Computed values

Crystal  Symmetry  Case  observed  Functional  Remark  Calculated smallest direct gap [eV]
Mo2SeTe3  P3m1  +1.5% uniaxial strain along [11-20]  -  PBE0  -  1.692
InAlO3  R32  -  -  PBE0@PBE  -  5.235
BaSrF4  R-3m  -  -  HSE06@PBE  -  8.938
beta-SbO2  C2/c  +1.6% uniaxial strain along [001], other dimensions held  unstrained SbO2 (Pna21): band gap = 3.26 eV (powder, UV-vis absorption at room temperature)  HSE06@PBE  -  3.316
ZnHfO3  R3c  -  -  PBE0@PBE  -  5.903
Ga4AlSb5  I-4  -  Al0.2Ga0.8Sb (alloy, F-43m): band gap = 0.94 eV (300 K, cast ingot, p-type 8.6e17 to 2.8e18 cm-3, optical)  SCAN  doubtful: the gap is so narrow that the bands may be crossed or inverted  0.078
K5CuSb2  R-3m  -2.4% biaxial strain in the (0001) plane  -  PBEsol0  -  2.473
Li8SiO6  P63cm  -  -  r2SCAN  -  5.634
PbTe  P63/mmc  -  PbTe (rocksalt, Fm-3m): smallest direct gap = 0.32 eV (300 K, direct)  LDA  -  0.989
ZrSn3S8  -  2D form, -1.5% uniaxial strain in its plane, at right angles to a shortest lattice vector  -  r2SCAN  -  1.567
In3P2As  Pmm2  -  -  PBE0  -  1.653
CdMg4S3Se2  R3m  -  -  HSE03  -  2.975
cubic KBH4  F-43m  -2% uniaxial strain along [110]  -  HSE06@PBE  -  7.624
aktashite (Cu6Hg3As4S12)  -  +0.5% uniaxial strain along [0001]  -  HSE06  -  1.171
Ga4P2AsSb  I-4  -  -  HSE06@PBE  -  1.439
beta-GaS  P63/mmc  started as P63/mmc  smallest direct gap = 2.79 eV (powder, diffuse reflectance)  LDA  -  1.539